* trigonal AlCu<sub>2</sub>FeO<sub>4</sub> (#164): HSE06 hybrid DFT net spin moment 0.62 Bohr magnetons per atom
* tetragonal As<sub>2</sub>EuRu<sub>2</sub> (#139): r2SCAN meta-GGA net spin moment 1.38 Bohr magnetons per atom [measured: saturation moment per atom = 1.352 μB (polycrystal, 2 K, SQUID magnetometry in 10 kOe)]